With DFT-LDA, we obtain for WC-type tantalum(IV) carbide(11-20) (7.6 Å thick) an electron work function of 4.24 eV. Measurements on TaC (Fm-3m) find a work function of 4.38 eV.
Calculations on RhNiAs(1 0 0) (space group P4/nmm) (3.6 Å thick) with GGA-PBEsol yield an electron work function of 4.89 eV.
With GGA-PBEsol, we obtain for the (0 0 1) surface of FeB (iron monoboride) (space group Cmcm) (10.3 Å thick) an electron work function of 5.07 eV. When FeB (Pnma) is measured, the work function is 3.6 eV.
With GGA-PBEsol, we obtain for a (111) slab of NiAs2 (nickel diarsenide) (ca. 10 Å thick, outermost arsenic exchanged for antimony) an electron work function of 4.49 eV.